At the an optimally tuned hybrid with spin-orbit coupling level, HgIBr [Pmmn] shows a computed bandgap energy of 2.6 eV. Experimentally, HgIBr (alloy, Cmc21) has a band gap of 2.7 eV (approximate absorption edge from UV-vis diffuse reflectance).